r2SCAN gives a neutral H interstitial in RaSr2F6 (I4/mmm) (36-atom cell) (remark: doubtful) a maximum local spin moment of 0.834 μB. LDA gives the (100) Zn2CoMn surface (I4/mmm, no. 139) (5.5 Å thick film) a density of states N(E) averaged over approximately E_F ± 0.2 eV of 0.693 states/eV per atom, a degree of spin polarisation around E_F of -40.28 % and a maximum local spin moment of 3.680 μB. r2SCAN+SOC gives the (100) Sc5SbSe5 surface (C2/m, no. 12) (5.8 Å thick film) a CBM depth below vacuum of 3.61 eV. PBEsol predicts that the (110) MgBa surface (P4/mmm, no. 123) (12.2 Å thick film) has a workfunction of 2.54 eV. vdW-DF-cx gives Pd3Mo (R-3m, no. 166) a density of states N(E) averaged over approximately E_F ± 0.2 eV of 1.031 states/eV per atom and a ⟨v_F⟩ of 3.836 10⁵ m/s. r2SCAN gives the (110) Ga2Mg surface (I4/mmm, no. 139) (4.3 Å thick film) a mean nearest-neighbor separation of 2.820 angstrom, a film thickness (nucleus to nucleus) of 2.269 angstrom and a smallest interatomic separation of 2.714 angstrom. r2SCAN gives TiHf5C2N4 (P-3m1, no. 164) a unit-cell edge length a of 3.200 angstrom and a unit-cell parameter c of 15.63 angstrom. Experimentally, H2MnOCl2 (Pnma) has a volume of 16.02 Å³/atom (298 K, diffraction). SevenNet-l3i5 (machine-learned potential) gives H2MnOCl2 (Pnma, no. 62) a volume of 17.0 Å^3/atom. rVV10 predicts that Pd substituting for Si in A15 Nb3Si (Pm-3n) (1 in 8) has a density of states N(E) averaged over approximately E_F ± 0.4 eV of 1.022 states/eV per atom. PBEsol predicts that neutral In on the Sb site (In_Sb) (site 2 of 4) in SnIn3Au4Sb4 (Cm, no. 8) (36-site supercell) has a density of states N(E) averaged over approximately E_F ± 0.4 eV of 0.370 states/eV per atom. r2SCAN gives the (100) Pt2CoRh6 surface (C2/m, no. 12) (5.4 Å thick film) a computed E_gap of 0.00 eV. PBEsol predicts that the (11-20) AlMo2WN4 surface (P3m1, no. 156) (5.9 Å thick film) has a specific surface energy of 1.54 J m⁻².